Calculated properties

Formula & Symmetry & Case & experimental value & Functional & Remark & Result \\
\hline
diamond-cubic Ge & - & - & highest zone-centre phonon 301 cm⁻¹ (Raman spectroscopy) & GFN1-xTB (tight binding) & without LO-TO splitting & top optical phonon 229 cm⁻¹ \\
Ga$_3$AgAs$_2$Se$_2$ & P-4m2 & - & - & SCAN & - & calculated band gap 0.24 eV \\
IrAgS$_2$ & P-3m1 & lattice parameters set to NaIrS$_2$ values & - & hybrid DFT (HSE06) & - & calculated band gap 1.35 eV \\
GaIr$_3$V$_2$ & P4/mmm & - & - & vdW-DF2 & - & calculated band gap 0.00 eV \\
RbC$_2$N$_2$Br & C2/m & -0.75% (001) biaxial strain & - & hybrid DFT (HSE06) & - & calculated band gap 6.68 eV \\
SnMoZr$_6$ & Pm-3 & - & - & DFT (PBEsol) & - & volume 20.8 Å³ per atom \\
Cu$_2$Ni$_3$Co & P3m1 & - & - & MACE-MPA-0 (machine-learned potential) & - & volume 11.3 Å³ per atom \\
ZrLu$_3$ & Pm-3m & - & - & DFT (r2SCAN) & - & volume 27.0 Å³ per atom \\
Ti$_2$Mg$_2$SrO$_7$ & Imm2 & uniaxially strained by -3% along [100] & - & DFT (r2SCAN) & without LO-TO splitting & top optical phonon 772 cm⁻¹ \\
Sn$_2$Co & I4/mcm & - & - & vdW-DF-C09 & - & density of states within about 0.4 eV of the Fermi level 0.589 states/eV per atom \\
AlIn$_4$P$_5$ & R3m & - & - & DFT (PBEsol) & - & volume 24.3 Å³ per atom \\
HfGeO$_4$ & Pmn2$_1$ & - & - & DFT (PBEsol) & - & density 8.340 g/cm³; mean distance to the nearest neighbour 1.882 Å; lattice constant a 3.283 Å; lattice constant b 5.936 Å; lattice constant c 6.438 Å; mean distance from the Ge site to its 9 nearest neighbours 2.467 Å \\
Ni$_2$GeSi & Pmc2$_1$ & - & - & OFR2 & - & density of states within about 0.2 eV of the Fermi level 0.264 states/eV per atom \\
SnInCu$_{10}$ & C2/m & - & - & hybrid DFT (HSE06) & - & calculated band gap 0.00 eV \\
TiWSiN & Pmm2 & - & - & DFT (PBEsol) & - & calculated band gap 0.00 eV \\
PdPtSi & F-43m & - & - & DFT (PBEsol) & - & volume 15.2 Å³ per atom \\
zincblende HgTe & - & -2.4% (001) biaxial strain & unstrained HgTe (coloradoite, F-43m): density 8.07 g/cm³ (natural mineral, specific gravity) & DFT (r2SCAN) & - & density 7.784 g/cm³; mean distance to the nearest neighbour 2.835 Å; shortest distance from Te to its first shell of neighbours 2.835 Å; longest distance from Te to its first shell of neighbours 2.835 Å; strain normal to the (001) plane 3.272 % \\
Mg2Zr3In3 & C222 & - & - & DFT (PBEsol) & doubtful: the cell and its end members may not have kept one structure & energy of mixing from MgZr3 and MgIn3 in the I4/mmm structure -92.91 meV/atom \\
Fe$_4$Y$_3$LaC$_4$ & I4mm & - & - & DFT (PBEsol) & - & density of states within about 0.4 eV of the Fermi level 0.856 states/eV per atom; shear modulus (Hill average) 51.52 GPa; Young's modulus (Hill average) 131.2 GPa; elastic constant C11 244.7 GPa; elastic constant C12 23.95 GPa; elastic constant C13 64.54 GPa \\
Ag7Si & Fm-3m & - & - & DFT (PBEsol) & - & calculated band gap 0.00 eV \\
Rh$_3$Re & P6$_3$/mmc & - & - & PBEsol+DMFT & - & largest lasting moment of a d shell in the paramagnet 0.101 μB; largest instantaneous moment of a d shell 1.291 μB; mass enhancement of the quasiparticles 1.140 \\
Mg$_2$SiO$_4$ & P-3m1 & uniaxially strained by +3.6% along [11-20] & unstrained Mg2SiO4 (Pnma): volume 10.37 Å³/atom (diffraction) & PET-OMat-S (machine-learned potential) & - & volume 11.0 Å³ per atom \\
Ga$_2$Au$_2$La & I4/mmm & - & - & hybrid DFT (HSE06) & - & lowest optical phonon at the zone centre (negative if imaginary) 23.75 cm⁻¹ \\
LuCsO$_2$ & P6$_3$/mmc & - & - & DFT (PBEsol) & - & static permittivity 18.3 \\
CsSrH2F & P4/mmm & +3% biaxial strain in the (001) plane, other dimensions held & - & hybrid DFT (HSE06) & - & calculated smallest direct gap 3.846 eV \\
D022-Mn3Ga & I4/mmm & +2% uniaxial strain along [001] & - & DFT (r2SCAN) & - & lowest optical phonon at the zone centre (negative if imaginary) 177.8 cm⁻¹ \\
HgCu$_2$GeS$_2$Te$_2$ & Fmm2 & +1.6% (010) biaxial strain & - & DFT (PBEsol) & - & density of states within about 0.2 eV of the Fermi level 0.143 states/eV per atom; energy relative to the unstrained cell 4.165 meV/atom; mean in-plane stress, positive in tension 1.711 GPa \\
Si13C & I-4m2 & - & - & DFT (r2SCAN) & - & volume 18.6 Å³ per atom \\
B1 PbSe & - & -1.2% (110) biaxial strain & - & PET-OMAD-S (machine-learned potential) & - & lowest optical phonon at the zone centre (negative if imaginary) 47.08 cm⁻¹ \\
V3W5 & Im-3m & -1.5% biaxial strain in the (110) plane & - & DFT (PBEsol) & - & calculated band gap 0.00 eV \\
ZrCu$_2$Cl$_6$ & R-3 & - & - & r2SCAN+D3(BJ) & - & volume 22.7 Å³ per atom \\
CdMgSe$_2$ & Pmc2$_1$ & - & - & LAK & doubtful: it includes the strain energy of another functional's geometry & energy of formation -1.12 eV per atom \\